- ordered W<sub>0.5</sub>Mo<sub>0.5</sub>S<sub>1.5</sub>Se<sub>0.5</sub> [P3m1]: GFN1-xTB (tight binding) theoretical widest gap near the Fermi level 1.085 eV, theoretical gap between filled and empty levels 1.085 eV
- ordered CdS<sub>0.5</sub>Se<sub>0.5</sub> [P3m1]: DFT-r2SCAN theoretical widest gap near the Fermi level 1.037 eV, theoretical gap between filled and empty levels 1.037 eV
- In2Si2O7 [C2/m], neutral O vacancy (site 2 of 3), 33-atom cell: DFT-PBE theoretical widest gap near the Fermi level 2.291 eV, theoretical gap between filled and empty levels 2.291 eV
- Cd<sub>3</sub>Se<sub>2</sub>Te [Cmc2<sub>1</sub>]: DFT-PBE theoretical widest gap near the Fermi level 0.604 eV, theoretical gap between filled and empty levels 0.604 eV
- polar orthorhombic HfO<sub>2</sub> [Pca2<sub>1</sub>]: GW (G₀W₀@PBE) theoretical widest gap near the Fermi level 5.881 eV, theoretical gap between filled and empty levels 5.881 eV [measured: HfO2 (monoclinic, P21/c): band gap 6.0 eV (approximate)]
- cubic Sc<sub>2</sub>O<sub>3</sub> [Ia-3]: HSEsol theoretical widest gap near the Fermi level 5.651 eV, theoretical gap between filled and empty levels 5.651 eV [measured: band gap 5.7 eV]
- ordered MoS<sub>0.25</sub>Se<sub>1.75</sub> [P3m1]: HSE06@PBE theoretical widest gap near the Fermi level 1.144 eV, theoretical gap between filled and empty levels 1.144 eV
- ordered Sn<sub>0.2</sub>Si<sub>0.8</sub>C [R3m]: PW91 theoretical widest gap near the Fermi level 1.088 eV, theoretical gap between filled and empty levels 1.088 eV
- WSSe [P-6m2], neutral S<sub>i</sub> center, 24 atoms per supercell: PBE+D3(BJ) theoretical widest gap near the Fermi level 0.549 eV, theoretical gap between filled and empty levels 0.549 eV [measured: WSSe (P3m1): optical gap 1.9 eV (film, 1 layer, 0 K, photoluminescence)]
- MoSeTe, neutral Te-on-Se antisite in a sheet, 36-atom cell: DFT-PBE theoretical widest gap near the Fermi level 1.270 eV, theoretical gap between filled and empty levels 1.270 eV
- TiPtSi [I-4m2], under -0.8% of biaxial strain in the (001) plane (on the ordered crystal's own axes): DFT-HSE06 theoretical widest gap near the Fermi level 1.629 eV, theoretical gap between filled and empty levels 1.629 eV
- ordered Si<sub>0.75</sub>Ge<sub>0.25</sub>O<sub>2</sub> [C2], neutral Ge<sub>Si</sub> center (site 2 of 2), 24 atoms per supercell: LAK theoretical widest gap near the Fermi level 4.885 eV, theoretical gap between filled and empty levels 4.885 eV
- InGaSSe [P3m1], neutral Se-on-S antisite (next to 3 In), 32-atom cell: PBE0 theoretical widest gap near the Fermi level 1.986 eV, theoretical gap between filled and empty levels 1.986 eV
- PbTi3O8 [Cmmm], Sc substituting for Pb, 1 in 4: DFT-PBEsol theoretical widest gap near the Fermi level 1.034 eV, theoretical gap between filled and empty levels 0.000 eV
- GaVC2 [Cm, #8], tungsten replacing vanadium (W_V) (site 3 of 5), 20% W doping: DFT-r2SCAN theoretical widest gap near the Fermi level 0.412 eV, theoretical gap between filled and empty levels 0.000 eV
- W3MoSSe7 [P3m1]: PBE0@PBE theoretical widest gap near the Fermi level 2.001 eV, theoretical gap between filled and empty levels 2.001 eV
- ordered W<sub>0.5</sub>Mo<sub>0.5</sub>SeTe [P-6m2], neutral Se<sub>W</sub> center, 24 atoms per supercell: rev-vdW-DF2 theoretical widest gap near the Fermi level 0.248 eV, theoretical gap between filled and empty levels 0.045 eV
- half-Heusler TiPtGe [F-43m], neutral Vac<sub>Ge</sub> center, 24 atoms per supercell: LAK theoretical widest gap near the Fermi level 0.380 eV, theoretical gap between filled and empty levels 0.000 eV
- β-ZrNCl: DFT-r2SCAN theoretical widest gap near the Fermi level 2.057 eV, theoretical gap between filled and empty levels 2.057 eV [measured: band gap 2.5 eV]
- ordered Sn<sub>1.5</sub>Ge<sub>0.5</sub>SiN<sub>4</sub> [Pm]: LAK theoretical widest gap near the Fermi level 1.997 eV, theoretical gap between filled and empty levels 1.997 eV
- ZnSiO3 [C2/m], N substituting for O (next to 2 Si and 1 Zn), 1 in 18: B3LYP+D3(BJ)-ATM (remark: doubtful) theoretical widest gap near the Fermi level 3.398 eV
- 2H-WS<sub>2</sub> [P6<sub>3</sub>/mmc], +2.4% biaxial strain in the (0001) plane: r2SCAN+rVV10 theoretical widest gap near the Fermi level 0.816 eV, theoretical gap between filled and empty levels 0.816 eV [measured: unstrained WS2 (2H, P63/mmc): band gap 1.35 eV (bulk)]
- ordered Ga<sub>0.75</sub>Al<sub>0.25</sub>N [P3m1], C<sub>N</sub> center (site 3 of 4), substituted fraction x = 1/16: PBE0 theoretical widest gap near the Fermi level 2.535 eV, theoretical gap between filled and empty levels 0.000 eV, net spin moment of the cell 1 μB, largest spin moment on one atom 0.320 μB [measured: Ga0.75Al0.25N (alloy): optical gap 4.2 eV (film, nanostructure, 10 K, approximate absorption edge, waveguide layer in GaN quantum dot heterostructure, photoluminescence excitation)]
- willemite-II Si<sub>3</sub>N<sub>4</sub>, Ga<sub>Si</sub> center, substituted fraction x = 1/12: SCAN theoretical widest gap near the Fermi level 4.507 eV, theoretical gap between filled and empty levels 0.000 eV [measured: undoped Si3N4 (amorphous): band gap 5.0 eV (stoichiometric)]
- α-BeBr<sub>2</sub>, neutral Vac<sub>Br</sub> center, 30 atoms per supercell: rev-vdW-DF2 (remark: doubtful) theoretical widest gap near the Fermi level 2.073 eV
- ordered In<sub>0.5</sub>Ga<sub>0.5</sub>N [P3m1], Cd<sub>Ga</sub> center (site 3 of 3), substituted fraction x = 1/9: PBE0 theoretical widest gap near the Fermi level 1.158 eV, theoretical gap between filled and empty levels 0.000 eV [measured: In0.5Ga0.5N (alloy, wurtzite, P63mc): band gap 1.75 eV (film, 295 K, optical absorption)]
- PbF2 [R-3m], under -3% of biaxial strain in the (111) plane: DFT-HSE06 theoretical widest gap near the Fermi level 5.706 eV, theoretical gap between filled and empty levels 5.706 eV [measured: unstrained PbF2 (CaF2 type, Fm-3m): band gap 5.0 eV (approximate)]
- MnBiSbTe<sub>4</sub>, two-dimensional structure: DFT (LDA) theoretical widest gap near the Fermi level 0.207 eV, theoretical gap between filled and empty levels 0.207 eV
- 2H-MoTe<sub>2</sub>: rSCAN theoretical widest gap near the Fermi level 0.810 eV, theoretical gap between filled and empty levels 0.810 eV [measured: band gap 0.83 eV (2H hexagonal)]
- ordered Sn<sub>0.5</sub>Ge<sub>0.5</sub>O<sub>2</sub> [P-42<sub>1</sub>m], Bi<sub>Sn</sub> center, substituted fraction x = 1/4: vdW-DF2 theoretical widest gap near the Fermi level 0.424 eV, theoretical gap between filled and empty levels 0.000 eV
- ordered Ga<sub>0.5</sub>Al<sub>0.5</sub>P<sub>0.5</sub>Sb<sub>0.5</sub> [Cm], Ni<sub>Al</sub> center, (10-10) biaxial strain ε<sub>∥</sub> = -1.5% (ordered-cell indexing), 1 of 9 sublattice sites: DFT-HSE06 (remark: doubtful: the step to a band edge, which was taken from another method's bands, may not hold here) theoretical widest gap near the Fermi level 0.438 eV
- zinc-blende SiGe [F-43m]: DFT (LDA) theoretical widest gap near the Fermi level 0.485 eV, theoretical gap between filled and empty levels 0.485 eV [measured: Si0.5Ge0.5 (alloy, amorphous): optical gap 1.45 eV (film, hydrogenated a-Si,Ge:H, about 50 at.% Ge, glow discharge, Tauc plot)]